DFT results

crystal & space group & method & volume [Å³ per atom] & observed \\
\hline
hexagonal LaCu$_{2}$ & P6/mmm & BLYP & 22.3 & volume 20.81 Å³/atom (diffraction) \\
orthorhombic SrB$_{4}$O$_{7}$ & Pmn2$_{1}$ & revTPSS & 8.4 & volume 8.42 Å³/atom (diffraction) \\
MnP-type PtGe & Pnma & rev-vdW-DF2 & 16.6 & volume 16.08 Å³/atom (diffraction) \\
perovskite KMgF3 & Pm-3m & DFT (LDA) & 11.9 & volume 12.67 Å³/atom (diffraction) \\
B2 LaMg & - & vdW-DF3-opt2 & 30.3 & volume 31.17 Å³/atom (diffraction) \\
orthorhombic CoB & Pnma & revTPSS & 7.5 & volume 7.86 Å³/atom (diffraction) \\
XA-type Fe$_{2}$CoSi & - & HSE06+D3 & 10.7 & - \\
orthorhombic Cs$_{2}$SO$_{4}$ & - & DFT (PBEsol) & 19.8 & volume 20.00 Å³/atom (diffraction) \\
corundum-type Rh$_{2}$O$_{3}$ & - & r2SCAN0 & 10.3 & - \\
trigonal PtSe$_{2}$ & P-3m1 & PBE+D3 & 19.8 & volume 20.18 Å³/atom (diffraction) \\
orthorhombic Ba$_{3}$Ho$_{2}$P$_{4}$S$_{16}$ & Pbcn & DFT (PBE) & 25.8 & volume 24.58 Å³/atom (293 K, diffraction) \\
monoclinic Mo$_{2}$S$_{3}$ & P2$_{1}$/m & BEEF-vdW & 16.9 & volume 16.48 Å³/atom (diffraction) \\
CsCl-type TmAu & Pm-3m & revTPSS & 21.5 & volume 21.80 Å³/atom (diffraction) \\
delafossite CuGaO2 & R-3m & optB88-vdW & 11.3 & volume 11.32 Å³/atom (diffraction) \\
orthorhombic SmBiW$_{2}$O$_{9}$ & Pnma & DFT (LDA) & 13.6 & volume 14.09 Å³/atom (293 K, diffraction) \\
monoclinic PbCu$_{2}$O$_{2}$ & C2/c & revPBE & 16.4 & volume 15.08 Å³/atom (diffraction) \\